SrAgAl3Ga3 in P4mm; HSE06; atomic volume: 21 Å3/atom
Cs2NaMnClF5 in I4mm; PET-OMat-S+D3(BJ) (machine-learned potential); atomic volume: 20 Å3/atom
HgCd6Se5Te2 in R3m; PET-MAD-S 1.6 (machine-learned potential); atomic volume: 31 Å3/atom
CoRhNi4Zn2C2 in I4/mmm; rMS-RPBEl; atomic volume: 11 Å3/atom
Ta3Co in Cmcm; HSE06 (remark: doubtful: a missing or small moment may come from starting with too little spin, or none); atomic volume: 16 Å3/atom
Ta3Mn5Co3Zn in P3m1; PBEsol; atomic volume: 12 Å3/atom
Hg4Zn2S3Te3 in P3m1, under 3 GPa; PET-MAD-S 1.6 (machine-learned potential); atomic volume: 27 Å3/atom
SiGe3 in P3m1, (0001) plane strained biaxially by +1.5%; LDA; atomic volume: 22 Å3/atom
Al2Ga2PAs3 in F-43m; PET-OMAD-S (machine-learned potential); atomic volume: 22 Å3/atom
MoReS4 in P2_1/m, under 8 GPa; rev-vdW-DF2; atomic volume: 16 Å3/atom
Co3Ag4Cu in P2/m; SevenNet-0 (machine-learned potential); atomic volume: 15 Å3/atom
Al4PAsSb2 in Cm, +3% uniaxial strain along [001]; MACE-MPA-0 (machine-learned potential); atomic volume: 26 Å3/atom
TaCu2 in I4/mmm; HSE06; atomic volume: 14 Å3/atom
La3O4At in P4/mmm; HSE06; atomic volume: 21 Å3/atom
Bi2GaSbTe6 in Pm; LDA; atomic volume: 31 Å3/atom
CBr2Se4 in Pna2_1, [010] axis strained uniaxially by +0.75%; rVV10 (remark: doubtful: it relaxed to a cell whose proportions differ from the given one's by over 8%); atomic volume: 27 Å3/atom [experiment: unstrained CBr2Se4 (Pna21): volume 26.82 Å³/atom (diffraction)]
Al2MoO6 in P-31m; PET-OMat-S+D3(BJ) (machine-learned potential); atomic volume: 9 Å3/atom
MgBe2Zn2S5 in R3m, (10-10) plane strained biaxially by -2%; HSE06; atomic volume: 18 Å3/atom
Ca2NiO4 in I4/mmm, no spin; PBEsol; atomic volume: 11 Å3/atom
C11H24Cl6Ga2Te2 in P-1; HSE06+D3; atomic volume: 13 Å3/atom
C4H5ClN2O4 in P2_1/c, under 1.5 GPa; r²SCAN+D3(BJ); atomic volume: 9 Å3/atom [experiment: C4H5ClN2O4 (P21/c) at ambient pressure: volume 10.63 Å³/atom (294 K, diffraction)]
Mg3CdSn2Se6 in P4mm; r²SCAN+rVV10; atomic volume: 28 Å3/atom
Zn7CuO8 in P4/mmm, -1% biaxial strain in the (110) plane; PBEsol; atomic volume: 10 Å3/atom
SmPt2Zn2 in P4/mmm, (110) plane strained biaxially by +0.8%; PBEsol; atomic volume: 19 Å3/atom
Pt2Ni3Sn4 in P3m1; LDA; atomic volume: 17 Å3/atom
LuYMg6 in P4/mmm; PBEsol; atomic volume: 24 Å3/atom
kawazulite (Bi2Te2Se), [11-20] axis strained uniaxially by +4.5%; r²SCAN+D3(BJ); atomic volume: 33 Å3/atom
Ni2Ge in P-62m; PBEsol; atomic volume: 12 Å3/atom
Ba5Bi4 in Cmce, under 2 GPa; r²SCAN; atomic volume: 41 Å3/atom
Hg3ZnS2Se2 in P3m1, [1-100] axis strained uniaxially by +1%; Stillinger-Weber (force field); atomic volume: 25 Å3/atom
C14H10N4O4 in P-1, under 0.5 GPa; rVV10; atomic volume: 10 Å3/atom [experiment: C14H10N4O4 (P-1) at ambient pressure: volume 10.53 Å³/atom (298 K, diffraction)]
MgZr3N in Pm-3m; MS1; atomic volume: 18 Å3/atom